At the PET-OMat-S (machine-learned potential) level, Al2 B1 P3 in I4̄m2 (-1% uniaxial strain along [100]) shows a volume of 17.5 A^3/atom.

According to PET-OMAD-S+D3(BJ) (machine-learned potential), As1 B1 Ga1 N1 in P6̄m2 has a volume of 15.1 A^3/atom.

According to DFT (PBEsol), iron pyrite (ferrous disulfide) (at 10 GPa) has a volume of 12.0 A^3/atom. Experiment gives FeS2 (Pa-3) at ambient pressure a volume of 13.24 Å³/atom (diffraction).

According to DFT (PBEsol), rock-salt calcium monosulfide (-1.6% biaxial strain in the (111) plane) has a volume of 21.9 A^3/atom. When unstrained CaS (Fm-3m) is measured, the volume is 23.03 Å³/atom (diffraction).

At the DFT (PBEsol) level, VWCP in R3m shows a volume of 11.8 A^3/atom.

At the PET-OMAD-S (machine-learned potential) level, Al1 As2 B1 in P4̄m2 shows a volume of 18.0 A^3/atom.

At the DFT-LDA level, ordered AlAs₀.₅P₀.₅ in P4̄m2 shows a volume of 21.2 A^3/atom.

At the r2SCAN meta-GGA level, C1 N2 Ti3 in P3̄m1 shows a volume of 9.7 A^3/atom.

According to SevenNet-0 (machine-learned potential), NiMo intermetallic in Pm3̄m has a volume of 13.4 A^3/atom.

At the DFT (PBE) level, K4IF3 in Pm-3m shows a volume of 29.7 A^3/atom.

At the DFT (PBE) level, wurtzite zinc monoselenide (at 1 GPa) shows a volume of 23.2 A^3/atom. As measured, ZnSe (P63mc) at ambient pressure has a volume of 22.39 Å³/atom (diffraction).

At the DFT (PBEsol) level, ordered Sc₀.₅In₀.₅N in R3m (-1.6% biaxial strain in the (0001) plane) shows a volume of 14.5 A^3/atom.

According to DFT (PBEsol), orthorhombic BaCl2 in Pnma has a volume of 28.4 A^3/atom. Measurements on it find a volume of 29.24 Å³/atom (diffraction).

According to r2SCAN meta-GGA, yttrium scandium aluminum nitride (YScAl₂N₄) in P4mm has a volume of 11.1 A^3/atom.

According to DFT (PBE), CsCl-type LuAu has a volume of 21.6 A^3/atom. In the lab, LuAu (Pm-3m) shows a volume of 21.35 Å³/atom (diffraction).

According to PBE+D4, GaB3As4 in P-43m has a volume of 15.7 A^3/atom.